DFT results

Task: estimate the GGA-PBE result for TmFeSb3 (Pbcm).
Answer: lattice parameter along the a axis 12.33 Å, b lattice parameter 6.071 Å and c 6.004 Å

Q: What does LDA give for InAlPAs (R3m)?
A: The lattice parameter along the a axis is 4.039 Å, the c is 19.90 Å, the mass density is 4.390 g/cm3 and the average nearest-neighbor distance ⟨d_NN⟩ is 2.450 Å.

Task: estimate the GGA-PBEsol result for BiFeS3 (R3m) (at 2 GPa).
Answer: lattice parameter along the a axis 6.424 Å, c 7.982 Å, mass density 6.304 g/cm3, average nearest-neighbor distance ⟨d_NN⟩ 2.307 Å, minimum distance from Fe to its nearest neighbors 2.227 Å and longest Fe bond length in the first coordination shell 2.365 Å

Q: What does LDA give for FeCoNi2 (Cm)?
A: The lattice parameter along the a axis is 8.046 Å, the b lattice parameter is 2.415 Å, the c is 4.263 Å, the mass density is 9.437 g/cm3, the average nearest-neighbor distance ⟨d_NN⟩ is 2.413 Å and the angle between the a and c axes of the conventional cell is 99.47 degrees.

Q: What does GGA-PBE give for Si2GeSn (P3m1)?
A: The lattice parameter along the a axis is 4.115 Å, the c is 6.805 Å, the mass density is 4.119 g/cm3, the average nearest-neighbor distance ⟨d_NN⟩ is 2.488 Å, the minimum distance from Ge to its nearest neighbors is 2.445 Å and the longest Ge bond length in the first coordination shell is 2.496 Å.

Q: What does GGA-PBE give for Ba3MgNb2O9 (P-3m1)?
A: The lattice parameter along the a axis is 5.824 Å, the c is 7.147 Å, the mass density is 6.060 g/cm3 and the average nearest-neighbor distance ⟨d_NN⟩ is 2.178 Å.
In experiments on it, a = 5.77, c = 7.08 Å (hexagonal perovskite, ceramic, X-ray diffraction) and the density is 6.211 g/cm³ (perovskite, theoretical density from lattice constants).

Task: estimate the r²SCAN result for In3P2As (Pmm2) ((001) biaxial strain, ε = -1%).
Answer: lattice parameter along the a axis 4.183 Å, b lattice parameter 12.55 Å, c 6.029 Å, mass density 5.051 g/cm3, average nearest-neighbor distance ⟨d_NN⟩ 2.565 Å and minimum distance from As to its nearest neighbors 2.615 Å

Q: What does PBE+D3(BJ) give for WMoS2Se2 (Pm) ((001) biaxial strain, ε = -1.5%)?
A: The lattice parameter along the a axis is 5.484 Å, the b lattice parameter is 3.169 Å, the c is 12.67 Å, the mass density is 7.653 g/cm3, the average nearest-neighbor distance ⟨d_NN⟩ is 2.437 Å and the minimum distance from Mo to its nearest neighbors is 2.386 Å.

Q: What does GGA-PBE give for Cs6OCl4 (R-3c) ((0001) biaxial strain, ε = +2%)?
A: The lattice parameter along the a axis is 13.85 Å, the c is 16.77 Å, the mass density is 3.416 g/cm3, the average nearest-neighbor distance ⟨d_NN⟩ is 3.144 Å, the minimum distance from Cl to its nearest neighbors is 3.467 Å and the longest Cl bond length in the first coordination shell is 3.958 Å.
Experiment gives unstrained Cs6OCl4 (R-3c) a = 13.247, c = 16.58 Å (diffraction).

Q: What does PBE+D3(BJ) give for Pt3SSe5 (P3m1) (+3% biaxial strain in the (0001) plane)?
A: The lattice parameter along the a axis is 3.854 Å, the c is 13.75 Å, the mass density is 9.505 g/cm3, the average nearest-neighbor distance ⟨d_NN⟩ is 2.529 Å, the minimum distance from Pt to its nearest neighbors is 2.481 Å and the longest Pt bond length in the first coordination shell is 2.545 Å.

Q: What does GGA-PBEsol give for PtNi3Cu2Al4 (P3m1)?
A: The lattice parameter along the a axis is 4.000 Å, the c is 9.805 Å, the mass density is 7.410 g/cm3 and the average nearest-neighbor distance ⟨d_NN⟩ is 2.386 Å.

Q: What does GGA-PBEsol give for β-gallium(III) oxide (under uniaxial strain of +3% in the [100] direction)?
A: The lattice parameter along the a axis is 12.65 Å, the b lattice parameter is 3.024 Å, the c is 5.759 Å, the mass density is 5.816 g/cm3, the average nearest-neighbor distance ⟨d_NN⟩ is 1.869 Å and the minimum distance from Ga to its nearest neighbors is 1.841 Å.
Measurements on Ga2O3 (C2/m) find a = 4.982, c = 13.433 Å (298 K, on the paper's own axes). Measurements on unstrained Ga2O3 (beta, C2/m) find a density of 5.88 g/cm³.

Q: What does GGA-PBEsol give for tungsten phosphide (P-6m2) (under 2.5 GPa)?
A: The lattice parameter along the a axis is 3.201 Å, the c is 3.190 Å, the mass density is 12.60 g/cm3, the average nearest-neighbor distance ⟨d_NN⟩ is 2.441 Å and the avg. NN distance at the W site (6 neighbors) is 2.441 Å.
Experiment gives WP (MnP-type, Pnma) at ambient pressure a density of 12.3 g/cm³.

Q: What does LDA give for ordered InBr0.5I0.5 (Cm) ((001) biaxial strain, ε = -2%)?
A: The lattice parameter along the a axis is 14.81 Å, the b lattice parameter is 4.455 Å, the c is 12.97 Å, the mass density is 5.960 g/cm3, the average nearest-neighbor distance ⟨d_NN⟩ is 3.056 Å and the minimum distance from Br to its nearest neighbors is 2.987 Å.

Q: What does r²SCAN give for ordered Cd0.75Zn0.25Te (Cm) ((001) biaxial strain, ε = +3%)?
A: The lattice parameter along the a axis is 17.41 Å, the b lattice parameter is 4.684 Å, the c is 7.761 Å, the mass density is 5.507 g/cm3, the average nearest-neighbor distance ⟨d_NN⟩ is 2.770 Å and the minimum distance from Cd to its nearest neighbors is 2.811 Å.

Q: What does GGA-PBEsol give for Mn2PtCdSb2 (Pm)?
A: The lattice parameter along the a axis is 7.703 Å, the b lattice parameter is 4.468 Å, the c is 7.901 Å, the mass density is 8.515 g/cm3, the average nearest-neighbor distance ⟨d_NN⟩ is 2.660 Å and the angle between the a and c axes of the conventional cell is 108.6 degrees.

Task: estimate the GGA-PBE result for ordered Cd0.25Zn0.75 (Pmm2) (under uniaxial strain of -1.6% in the [010] direction).
Answer: lattice parameter along the a axis 2.984 Å, b lattice parameter 4.272 Å, c 5.411 Å, mass density 7.428 g/cm3, average nearest-neighbor distance ⟨d_NN⟩ 2.731 Å and minimum distance from Zn to its nearest neighbors 2.686 Å

Task: estimate the PBE+D3(BJ) result for BiSbTe3 (R-3m).
Answer: lattice parameter along the a axis 4.329 Å, c 60.10 Å, mass density 7.287 g/cm3, average nearest-neighbor distance ⟨d_NN⟩ 3.071 Å, minimum distance from Sb to its nearest neighbors 3.017 Å and longest Sb bond length in the first coordination shell 3.159 Å

Q: What does r2SCAN+D3(BJ) give for InGaSeTe (P6_3mc)?
A: The lattice parameter along the a axis is 4.032 Å, the c is 17.04 Å, the mass density is 5.415 g/cm3 and the average nearest-neighbor distance ⟨d_NN⟩ is 2.623 Å.

Q: What does GGA-PBEsol give for tantalum tetratelluride (P4/mcc)?
A: The lattice parameter along the a axis is 6.513 Å, the c is 6.783 Å, the mass density is 7.979 g/cm3 and the average nearest-neighbor distance ⟨d_NN⟩ is 2.866 Å.
In the lab, TaTe4 (P4/mcc) shows a = 6.51, c = 6.81 Å (powder X-ray diffraction).

Q: What does GGA-PBE give for NbWO4 (Cmmm) (under uniaxial strain of +2.25% in the [001] direction)?
A: The lattice parameter along the a axis is 6.997 Å, the b lattice parameter is 7.057 Å, the c is 2.861 Å, the mass density is 8.011 g/cm3, the average nearest-neighbor distance ⟨d_NN⟩ is 2.010 Å and the minimum distance from W to its nearest neighbors is 1.974 Å.

Q: What does LDA give for infinite-layer CaCuO2?
A: The lattice parameter along the a axis is 3.786 Å, the c is 3.097 Å, the mass density is 5.074 g/cm3 and the average nearest-neighbor distance ⟨d_NN⟩ is 2.031 Å.
Measurements on it find a = 3.85, c = 3.16 Å (tetragonal).

Q: What does GGA-PBEsol give for ordered Hg0.25Zn0.75S (Pm) (under 4.5 GPa)?
A: The lattice parameter along the a axis is 6.269 Å, the b lattice parameter is 3.776 Å, the c is 6.608 Å, the mass density is 5.573 g/cm3, the average nearest-neighbor distance ⟨d_NN⟩ is 2.302 Å and the minimum distance from Zn to its nearest neighbors is 2.255 Å.

Q: What does r²SCAN give for Zn3Sb2P4 (P-43m)?
A: The lattice parameter along the a axis is 5.969 Å, the mass density is 4.401 g/cm3 and the average nearest-neighbor distance ⟨d_NN⟩ is 2.561 Å.